First-principles data

formula, space group, case, functional, remark, result, lab value
MgZn3Se4, P-43m, Ag_{Mg} center, "the study of a defect (r2SCAN, against HSE06's band edges, with one trapped carrier's self-interaction removed)", -, "defect formation energy E_f (EF at midgap, most favorable chemical potentials) 0.32 eV", -
Ag2HgGeSe2S2 (2 0 -1), C2, -, r2SCAN+rVV10, perhaps lowered by a distortion, surface energy σ 0.45 J/m², -
LaCuOSe, P4/nmm, -, DFT-r2SCAN, -, modulus of elasticity in shear 33 GPa; tensile modulus 88 GPa, -
Sr2CdTeO6, P2_1/c, -, DFT-HSE06, -, calculated Eg (direct) 3.65 eV, "band gap = 3.8 eV (powder, diffuse reflectance)"
Y3InN (1 0 0), Pm-3m, -, DFT-r2SCAN, "on the Y2N side of (100), with the saddle 0.06 eV below the gas", kinetic barrier to dissociative adsorption of H2 gas with the r2SCAN meta-GGA 0 eV, -
HfZrO4, P2_1/c, -, DFT-HSE06, -, high-frequency dielectric constant 4.21; min ω_opt(Γ) 95 cm^-1; wavenumber of the highest vibrational mode at the Brillouin zone center with TO–LO splitting 795 cm^-1, -
AlVO3, R-3, -, DFT-r2SCAN, -, volume per atom 9.3 A^3/atom, -
LiBiSn3Te5, R3m, -, r2SCAN+rVV10, -, density 6.46 g/cc; E_compound − E_competing phases 11 meV atom⁻¹; atomization energy per atom 3.11 eV atom⁻¹, -
Pd13Hg3, I4/mmm, -, DFT-r2SCAN, -, heat of formation -0.12 eV atom⁻¹, -
LaNi2SbAs (1 0 0), P4/nmm, no spin, DFT-r2SCAN, -, surface energy σ 0.98 J/m², -
KGe3AsP2, Pmc2_1, -, r2SCAN+rVV10, -, volume per atom 25.5 A^3/atom, -
LaTaON2 (1 1 0), Fmmm, -, DFT-r2SCAN, -, surface energy σ 1.36 J/m², -
Cu2GaS3 (0 1 0), Cc, -, DFT-r2SCAN, -, electron work function 5.82 eV, -
Bi2Si3O9, P6_3/m, v_{O}[0] center, DFT-r2SCAN, -, net magnetic moment of the vacancy supercell relative to the pristine supercell 0.00 μB, -
LiAgAl2Se4, I-4, -, DFT-r2SCAN, -, heat of formation -1.01 eV atom⁻¹, -
MgHfO3, R-3, -, DFT-HSE06, -, heat of formation -3.25 eV atom⁻¹, -
Mg2Cd2Te3Se, C2, "v_{Cd}[0] center, Cd-rich", r2SCAN+rVV10, -, formation energy E_f 3.23 eV, -
LiNi6Si4 (11-21), P-6m2, no spin, DFT-r2SCAN, -, surface energy σ 1.73 J/m², -
NaPrO2, I41/amd, "neutral O vacancy, O-rich", DFT-r2SCAN, -, formation energy E_f 6.46 eV, -
ZnAl4As4Se, R3m, -, G0W0 with spin-orbit coupling, -, calculated energy band gap 2.36 eV, -
CuInGeS4, I-4, -, DFT-HSE06, -, calculated Eg (direct) 1.95 eV; calculated band gap including spin-orbit coupling 1.94 eV, -
Sr7Mn4FeSb4O24, P1, -, DFT-HSE06, -, heat of formation -2.17 eV atom⁻¹, -
In2Se2S, R3m, -, DFT-r2SCAN, -, heat of formation -0.71 eV atom⁻¹, -
BaO3 (0 1 0), Aea2, -, band alignment in G0W0 (on r2SCAN's bands), about 0.9 eV less on a face of like energy, ionisation energy of the most stable surface (G₀W₀) 6.57 eV; E_vac − E_CBM (G_0W_0) 0.85 eV, -